1. ThIr2 (space group Fd-3m): DFT (PBEsol) volume 18.4 Å³ per atom; vs experiment: volume 18.73 Å³/atom (diffraction)
2. InAlN2 (space group R3m): PET-MAD-S 1.6 (machine-learned potential) volume 12.9 Å³ per atom
3. Hf₂WSiO₈ (space group I4̄m2): LAK volume 11.9 Å³ per atom
4. YPt2CdP (space group P4/nmm): PET-MAD-S 1.6 (machine-learned potential) (remark: doubtful: it relaxed to a cell whose proportions differ from the given one's by over 8%) volume 19.7 Å³ per atom
5. Ni₂Ge (space group P6₃/mmc), at 6 gigapascals: DFT (PBE) volume 11.6 Å³ per atom
6. BaPb₂Sn₃O₉ (space group P4/mmm): DFT (PBE) volume 14.1 Å³ per atom
7. half-Heusler ScNiSb (space group F-43m): DFT (PBE) volume 19.0 Å³ per atom
8. rocksalt HfN (space group Fm3̄m): DFT-LDA volume 11.1 Å³ per atom; vs experiment: volume 11.53 Å³/atom (diffraction)
9. Ru₂PtNiGe₄ (space group Pm): DFT (PBE) volume 15.1 Å³ per atom
10. Ta2TiCN2 (space group Amm2): rev-vdW-DF2 volume 11.4 Å³ per atom
11. LiAu₂PbSn₂ (space group R3m): MACE-MPA-0 (machine-learned potential) volume 25.0 Å³ per atom
12. ZrN (space group P6₃/mmc), uniaxially strained by -0.75% along [112̄0]: DFT-LDA volume 11.6 Å³ per atom; vs experiment: unstrained ZrN (Fm-3m): volume 11.99 Å³/atom (diffraction)
13. fluorite-type GeO₂, at 6 gigapascals: PW91 volume 9.1 Å³ per atom; vs experiment: GeO2 (P42/mnm) at ambient pressure: volume 9.21 Å³/atom (diffraction)
14. D022 Mn₃Ga (space group I4/mmm), uniaxially strained by +2% along [100]: PET-OMat-S (machine-learned potential) volume 12.5 Å³ per atom
15. wurtzite ZnO (space group P63mc), -1% uniaxial strain along [0001]: revPBE+D3(BJ) volume 12.1 Å³ per atom; vs experiment: unstrained ZnO (P63mc): volume 11.90 Å³/atom (298 K, diffraction)
16. arsenopyrite-type CoSb₂, uniaxially strained by +0.5% along [100]: DFT (PBE) volume 20.5 Å³ per atom
17. Ta₃NbC₄ (space group P6̄m2): MACE-MPA-0 (machine-learned potential) volume 13.1 Å³ per atom
18. W₃MoS₈ (space group P6̄m2), at 3 gigapascals: SevenNet-0+D3(BJ) (machine-learned potential) volume 16.6 Å³ per atom
19. MgZnO2 (space group C2/m), -1.2% uniaxial strain along [100]: MACE-MPA-0 (machine-learned potential) volume 9.9 Å³ per atom
20. ZrHfSiGe (space group Pmm2): DFT (PBE) volume 18.6 Å³ per atom
21. wurtzite CuCl, uniaxially strained by +1% along [11̄00]: DFT (PBE) volume 20.2 Å³ per atom; vs experiment: unstrained CuCl (P63mc): volume 21.25 Å³/atom (diffraction)
22. CdHgBr4 (space group P-4m2), +0.75% biaxial strain in the (001) plane: PBE+D3(BJ) volume 33.2 Å³ per atom
23. Se₂S (space group C2): PET-OMAD-S+D3(BJ) (machine-learned potential) (remark: doubtful: it relaxed to a cell whose proportions differ from the given one's by over 8%) volume 21.3 Å³ per atom
24. GeSiO4 (space group Ima2), at 3 GPa: DFT (PBE) volume 16.1 Å³ per atom